Calculated properties

LDA predicts that CdMn5Se6 (space group C2/m) (remark: not the ground state) has a N(E) within ~0.4 eV of EF of 0.695 states/eV per atom, a degree of spin polarisation around EF of -5.11 % and a max. atomic spin moment ms of 3.958 Bohr magnetons.
PBEsol gives hcp Cu a V/N of 11 Å^3/atom. When Cu (Fm-3m) is measured, the volume is 11.50 Å³/atom (diffraction).
MACE-MPA-0 (machine-learned potential) gives Cu5CoSn2 (space group Pmm2) a compression modulus of 117 GPa.
PBEsol predicts that Cd2SeTe (space group R3m) has a compression modulus of 47 GPa.
PBE predicts that ZrTi2VC4 (space group Pmmm) (-3.6% biaxial strain in the (001) plane) has a V/N of 10 Å^3/atom.
PET-OMat-S (machine-learned potential) gives WMo (space group Cmmm) (remark: without LO-TO splitting) a top zone-centre optical mode of 240 cm⁻¹.
PBE gives HgPSe2 (space group R-3m) (at 0.5 GPa) a change in cell volume of -0.865 %.
PBEsol predicts that Co4GeSi3 (space group R3) (+1.5% uniaxial strain along [0001]) has a minimum optical phonon frequency ω_min at the Γ point (imaginary modes negative) of 180.8 cm⁻¹.
PET-OMat-S (machine-learned potential) gives a nanosheet of RuBr3 (remark: without LO-TO splitting) a top zone-centre optical mode of 225 cm⁻¹.
PBE gives MgCo2O3 (space group Cmc21) a max. atomic spin moment ms of 2.587 Bohr magnetons.
PET-OMAD-S (machine-learned potential) gives HfTi3Si2Ge2 (space group Pm) a Voigt–Reuss–Hill shear modulus of 81.69 GPa, an E_VRH of 204.5 GPa, a ν_VRH of 0.252, a longitudinal sound velocity vl (polycrystalline) of 5.951 km s⁻¹, a polycrystalline shear wave velocity of 3.429 km s⁻¹ and a ΘD (elastic) of 453.3 K.
PBEsol gives K2O6BrCl (space group Cm) an E_form of -0.8 eV per atom.
PBE+U gives hexagonal CsFeF3 a lattice constant a of 6.304 Å and a lattice parameter c of 14.82 Å. As measured, it has a = 6.164, c = 14.87 Å (diffraction).
rev-vdW-DF2 predicts that PtPdSe2S2 (space group P21) has a calculated lowest direct bandgap of 0.743 eV.
RPBE predicts that Mg2Zn2S3Se (space group Pm) has a V/N of 23 Å^3/atom.
LDA gives Cs2TiPCl (space group P-6m2) (remark: doubtful: it includes the strain energy of another functional's geometry) an E_form of -0.8 eV per atom.
PBE gives SnGe3O8 (space group C2/m) a calculated lowest direct bandgap of 0.878 eV.
r2SCAN gives ScPb2TaO6 (space group Pmm2) (-1% uniaxial strain along [100]) (remark: doubtful) a hole effective mass (harmonic mean over directions) of 0.554 m₀.
PBE gives Sc2In2YAlN6 (space group Cm) a mean distance d_avg of the 4 nearest atoms from the Y site of 2.229 Å.
SCAN predicts that WMoTe4 (space group P-6m2) has a hole effective mass (harmonic mean over directions) of 0.506 m₀.
SevenNet-0 (machine-learned potential) predicts that ScAlO3 (space group R3c) has a Voigt–Reuss–Hill shear modulus of 94.49 GPa, an E_VRH of 242.1 GPa, a C11 of 352.6 GPa, a C12 of 160.7 GPa, a C13 of 106.5 GPa and a C33 of 247.4 GPa. In the lab, ScAlO3 (perovskite, Pnma) shows a shear modulus of 140 GPa (isotropic aggregate).
r2SCAN gives wurtzite CdS (space group P63mc) a Voigt–Reuss–Hill shear modulus of 16.88 GPa, an E_VRH of 46.32 GPa, a C11 of 84.25 GPa, a C12 of 51.88 GPa and a C13 of 44.64 GPa. When CdS (P63mc) is measured, the shear modulus is 15 GPa (hexagonal, polycrystal, 293 K), the Young's modulus is 45 GPa, the C11 is 85.65 GPa (hexagonal, single crystal, 298 K), the C12 is 58.1 GPa (hexagonal, single crystal, constant electric field) and the C13 is 47.5 GPa (hexagonal, single crystal, 298 K).
PBEsol gives rhombohedral Al4C3 (-1.5% biaxial strain in the (0001) plane) a lattice strain perpendicular to the (0001) planes of 0.450 %.
PBEsol predicts that W4CoNi (space group R-3m) (at 9 GPa) has a magnetic moment per atom of 0.1 μ_B/atom.
MACE-MPA-0 (machine-learned potential) predicts that Cs5AuSb2 (space group R-3m) has a minimum optical phonon frequency ω_min at the Γ point (imaginary modes negative) of 23.12 cm⁻¹.
PET-MAD-S 1.6 (machine-learned potential) predicts that PbSnF2I2 (space group P4mm) (remark: without LO-TO splitting) has a top zone-centre optical mode of 263 cm⁻¹.
PBEsol gives Fe2Co3Cu3 (space group P-4m2) a N(E) within ~0.2 eV of EF of 0.706 states/eV per atom, a degree of spin polarisation around EF of -53.80 % and a max. atomic spin moment ms of 2.734 Bohr magnetons.
PBE+D3(BJ) gives InB7P8 (space group Pmm2) a V/N of 16 Å^3/atom.
PET-OMAD-S+D3(BJ) (machine-learned potential) predicts that GaAl4P5 (space group Cm) (+2% biaxial strain in the (001) plane, other dimensions held) has a strain energy of 9.642 meV per atom and an avg. in-plane stress (+ = tension) of 3.720 GPa.
rev-vdW-DF2 gives HfSSe (space group P3m1) a calculated lowest direct bandgap of 1.639 eV.
r2SCAN predicts that B2AsN (space group P-4m2) has a minimum optical phonon frequency ω_min at the Γ point (imaginary modes negative) of 327.2 cm⁻¹.
PET-OMat-S (machine-learned potential) predicts that Hf3NbO8 (space group Pm-3m) has a V/N of 11 Å^3/atom.